First-principles data

At the r²SCAN+SOC level, tetragonal Fr₂AgScBr₂Cl₄ (I4/mmm) shows a formation energy of -2.00 eV per atom. At the optPBE-vdW level, Y2Ni2Te (P-6m2) shows a formation energy of -0.85 eV per atom. According to vdW-DF-cx, orthorhombic NiAu₅Pd₂ (C222) (remark: doubtful: it includes the strain energy of another functional's geometry) has a formation energy of 0.01 eV per atom. At the r2SCAN meta-GGA level, CdHg4Te5 (Imm2) shows a formation energy of -0.27 eV per atom. At the HSE06 hybrid DFT level, tetragonal Sc₂RuNi (P4/mmm) shows a formation energy of -0.71 eV per atom. At the DFT (PBEsol) level, monoclinic CaBeSe₂ (Cm) shows a formation energy of -1.21 eV per atom. At the r²SCAN+SOC level, tetragonal W₄Ru (I4/m) shows a formation energy of 0.14 eV per atom. At the PBEsol+D3 level, rhombohedral MgCd₅ZnTe₇ (R3m) (remark: doubtful: it includes the strain energy of another functional's geometry) shows a formation energy of -0.26 eV per atom. According to r2SCAN meta-GGA, hexagonal Ti₂PtPdGa₂ (P-6m2) has a formation energy of -0.79 eV per atom. According to HSE06 hybrid DFT, Cu2In2S3Te (C2) has a formation energy of -0.56 eV per atom. According to mBEEF, RuAgCu2 (Pmm2) has a formation energy of 0.38 eV per atom. At the HSE06 hybrid DFT level, cubic IrPtCuAl (F-43m) (remark: doubtful: it includes the strain energy of another functional's geometry) shows a formation energy of -0.67 eV per atom. At the DFT (PBEsol) level, orthorhombic Cd₄Al (Immm) shows a formation energy of 0.07 eV per atom. According to RPA@r²SCAN, rhombohedral Nb₂NiAl₃ (R-3m) has a formation energy of -0.50 eV per atom. At the vdW-DF3-opt2 level, orthorhombic SnGe₃ (Pmn2₁) shows a formation energy of 0.05 eV per atom. At the r²SCAN+SOC level, NaCu3SSe (P3m1) shows a formation energy of -0.45 eV per atom. According to DFT-LDA, monoclinic Sr₂CdPAs (P2₁/m) (remark: doubtful: it includes the strain energy of another functional's geometry) has a formation energy of -0.88 eV per atom. At the LAK level, tetragonal BaSrPdO₂Se (I4/mmm) (remark: doubtful: it includes the strain energy of another functional's geometry) shows a formation energy of -1.96 eV per atom. According to vdW-DF-cx, cubic ScRhNiIn (F-43m) has a formation energy of -0.61 eV per atom. At the r2SCAN meta-GGA level, tetragonal Ca₂La₄Ge₂ON (I4/mmm) shows a formation energy of -1.32 eV per atom. At the WC level, rhombohedral Ga₂In₂AlN₅ (R-3m) (remark: doubtful: it includes the strain energy of another functional's geometry) shows a formation energy of -0.37 eV per atom. At the r2SCAN meta-GGA level, orthorhombic MoIrAl (Imma) shows a formation energy of -0.38 eV per atom. According to DFT (PBEsol), M'-YTaO4 (P2/c) has a formation energy of -3.34 eV per atom. Measurements on YTaO4 (P2/c) find a formation enthalpy of -2067 kJ/mol, or -3.571 eV/atom (M' monoclinic, powder, 298 K, oxide melt solution calorimetry with literature oxide enthalpies). According to r2SCAN meta-GGA, MgZnSi2P4 (I-4) has a formation energy of -0.45 eV per atom. At the HSE06+D3(BJ) level, trigonal HfNb₂S₆ (P-31m) shows a formation energy of -1.39 eV per atom. At the optB86b-vdW level, monoclinic LaY₃TeSe₃At₄ (Cm) (remark: doubtful: it includes the strain energy of another functional's geometry) shows a formation energy of -1.59 eV per atom. According to DFT (PBEsol), trigonal Ca₂CdZn₃Te₆ (P3m1) has a formation energy of -0.66 eV per atom. According to r2SCAN meta-GGA, tetragonal HfNbIr₄Zn₂ (P4/mmm) has a formation energy of -0.67 eV per atom. According to DFT-LDA, monoclinic Pb₂CdSn₃Se₆ (C2/m) (remark: doubtful: it includes the strain energy of another functional's geometry) has a formation energy of -0.45 eV per atom. At the DFT (PBEsol) level, orthorhombic SnZn₄Te₅ (Imm2) shows a formation energy of -0.28 eV per atom. At the PET-OMAD-S (machine-learned potential) level, monoclinic Sc₄Te₅Se (C2) shows a formation energy of -1.26 eV per atom. At the r2SCAN meta-GGA level, trigonal SrZrP₂O₈ (P-3) shows a formation energy of -3.10 eV per atom.